DFT results

## tetragonal Mn2La2O3Se2(100) slab (I4/mmm), d_slab = 6.0 Å
r2SCAN results
remark: not the ground state
work function: 2.9 eV

## kotulskite (palladium monotelluride)
r2SCAN results
lattice constant a: 4.181 Å
lattice constant c: 5.741 Å
expt.: a = 4.152, c = 5.671 Å (NiAs-type hexagonal, powder X-ray diffraction)

## orthorhombic Fe4Sc3Ge2Si2 (Immm), neutral Sc vacancy defect (6-fold site), 33-atom supercell
PBEsol+DMFT results
remark: not the ground state
largest lasting moment of a d shell in the paramagnet: 1.220 μB
largest instantaneous moment of a d shell: 2.057 μB

## spinel magnesium orthogermanate, Si-for-O substitution, 1 out of 32
DD-r²SCANH results
theoretical widest gap near the Fermi level: 3.230 eV
theoretical gap between filled and empty levels: 3.230 eV
net spin moment of the cell: 2 μB
largest spin moment on one atom: 0.603 μB
expt.: Mg2GeO4 (spinel, Fd-3m): optical gap = 5.1 eV (film, spectroscopic ellipsometry)

## In6Ga2PtO8 (Fm-3m), Zn substituting for Ga, 1 in 4
r2SCAN results
net spin moment of the cell: 1 μB
largest spin moment on one atom: 0.039 μB

## tetragonal NpAsS (P4/nmm)
PBEsol results
lattice constant a: 3.802 Å
lattice constant c: 7.958 Å
density: 9.934 g/cm³
mean distance to the nearest neighbour: 2.723 Å
shortest distance between two atoms: 2.688 Å
expt.: a = 3.883, c = 8.344 Å (ZrSiS type)

## monoclinic Pt2Mg4CaSr (Pm)
PBEsol results
volume: 23 Å³/atom

## tetragonal Zn2ScLa(110) slab (P4/mmm), d_slab = 7.3 Å
HSE06 results
work function: 3.4 eV

## rhombohedral Ag3Fr3Sb2 (R-3m)
PBEsol results
formation energy: -0.3 eV/atom

## tetragonal Au2Ba(110) slab (I41/amd), d_slab = 6.3 Å
vdW-DF results
density of states within about 0.2 eV of the Fermi level: 0.169 states/eV per atom

## 2H-niobium disulfide, F-for-S substitution, 1 out of 16
r²SCAN+rVV10 results
remark: doubtful: the cells may differ in a second way, such as a distortion that only some of them made, so their differences needn't come from the stated change
density of states within about 0.4 eV of the Fermi level: 0.576 states/eV per atom

## zirconium monosulfide (ZrS), (100) surface slab, t ≈ 9 Å, outermost S atoms replaced with Se
HSE06 results
density of states within about 0.2 eV of the Fermi level: 0.528 states/eV per atom

## TaRuCu2 (I4/mmm), (100) surface, 9.1 Å film
PBEsol results
surface energy: 2.7 J/m2

## monoclinic ferrous pyrophosphate (Fe2P2O7) (C2/m), (010) face, d_slab = 4.0 Å
r2SCAN results
surface energy: 0.8 J/m2

## filled β-Mn-type Pt2Mo3N(001) slab, d_slab = 3.4 Å
r2SCAN results
work function: 4.6 eV

## FeSi-type AlPd, Ge-for-Al substitution, 1 out of 16
HSEsol results
density of states within about 0.4 eV of the Fermi level: 0.176 states/eV per atom

## hexagonal Sc2TeSe (P63/mmc), S-for-Te substitution, 1 out of 8
PBEsol results
density of states within about 0.4 eV of the Fermi level: 0.458 states/eV per atom

## tetragonal Al8CuPtIr2 (P422), neutral Ir vacancy defect (next to 8 Al and 2 Cu), 24-atom supercell
r2SCAN results
density of states within about 0.4 eV of the Fermi level: 0.375 states/eV per atom

## tetragonal In6Co4Ca (I-42m)
SevenNet-0 (machine-learned potential) results
lowest optical phonon at the zone centre (negative if imaginary): 29.01 cm⁻¹

## rhombohedral AlPtMo3Nb3 (R3), neutral Mo-on-Nb antisite defect, 32-atom supercell
HSE06 results
density of states within about 0.4 eV of the Fermi level: 0.839 states/eV per atom

## tetragonal SnHg2SiP4 (I-4), Te-for-P substitution, 1 out of 16
LDA results
remark: doubtful: it includes the strain energy of another functional's geometry
substitution energy: 1.0 eV

## TlCrVI6 (P312)
PBEsol results
volume: 36 Å³/atom

## TaNbO5 (P2/m), neutral Ta-on-Nb antisite, 28-atom cell
DD-RSH-CAM results
theoretical widest gap near the Fermi level: 4.204 eV
theoretical gap between filled and empty levels: 4.204 eV

## stannite copper zinc germanium selenide, Ru-for-Cu substitution, 1 out of 8
PBEsol results
remark: doubtful
substitution energy: 2.2 eV